Calculated properties

formula  symmetry  system  functional  remark  result  experimental value
GaAl3PBi3  Cm  -  PBEsol+D3(BJ)  doubtful: it includes the strain energy of another functional's geometry  heat of formation 0.1 eV per atom  -
ordered Hf0.75Ti0.25Se2  P1  -  B1WC  doubtful: it includes the strain energy of another functional's geometry  energy relative to the composition-weighted average of HfSe2 and TiSe2 in their P21/c forms 10.07 meV per atom  -
Sc3PdGa5  P-62m  -  DFT-PBEsol  -  electrical resistivity at 300 K 28 μΩ-cm  -
Pd5Ge  C2/m  -  HSE03  -  density of states within about 0.2 eV of the Fermi energy 0.421 states/eV per atom  -
Cu2CdSnTe4  I-42m  +1.6% [001] uniaxial strain  DFT-r2SCAN  -  average transverse strain -0.592 %  -
BaSr  Pmmn  -  DFT-PBEsol  -  atomic volume 55 Å³/atom  -
FePt2Ni  P4/mmm  -2.25% [001] uniaxial strain  DFT-r2SCAN  -  density of states within about 0.2 eV of the Fermi energy 0.574 states/eV per atom; mean Fermi velocity ⟨v_F⟩ 4.318 10⁵ m/s; spin polarization near E_F -56.49 %; largest single-site spin moment (m_max) 3.488 Bohr magnetons; elastic strain energy 3.907 meV per atom; uniaxial stress σ (positive in tension) -4.122 GPa  -
SrRuRhP2  I-4m2  -  DFT-HSE06  -  density of states within about 0.2 eV of the Fermi energy 0.247 states/eV per atom; G_VRH 49.59 GPa; Hill-averaged Young's modulus 127.8 GPa; single-crystal elastic constant C11 250.8 GPa; single-crystal elastic constant C12 96.10 GPa; single-crystal elastic constant C13 50.46 GPa  -
K3Bi3Te2SSe3  Cm  -  r2SCAN+rVV10  -  heat of formation -0.9 eV per atom  -
Cu2SiS2Te  Imm2  under 4 GPa  DFT (LDA)  -  atomic volume 18 Å³/atom  -
RbKBr2F2  Cmcm  -  DFT-HSE06  -  theoretical lowest direct bandgap 3.485 eV  -
CaF2 (calcium fluoride)  Fm-3m  -2.25% [111] uniaxial strain  DFT-r2SCAN  -  atomic volume 13 Å³/atom  unstrained CaF2 (Fm-3m): volume = 13.50 Å³/atom (100 K, diffraction)
CaTl2Te4  Cccm  -  DFT-PBEsol  -  B_0 28 GPa  -
Y2AuZnSi2  P-6m2  -  DFT-HSE06  without LO-TO splitting  highest phonon wavenumber at q = 0 (without LO–TO splitting) 337 1/cm  -
MnTaGaC  P-3m1  -  SCAN  -  density of states within about 0.2 eV of the Fermi energy 0.340 states/eV per atom; spin polarization near E_F -38.07 %; largest single-site spin moment (m_max) 2.598 Bohr magnetons  -
Nb2AuC  R3m  -  PET-OMAD-S (machine-learned potential)  -  single-crystal elastic constant C44 65.29 GPa; Poisson's ratio (Hill) 0.344; polycrystalline longitudinal elastic wave velocity v_l 4.944 km s⁻¹; transverse wave speed c_T in a polycrystalline solid 2.409 km s⁻¹; Debye characteristic temperature from elastic data 329.9 K  -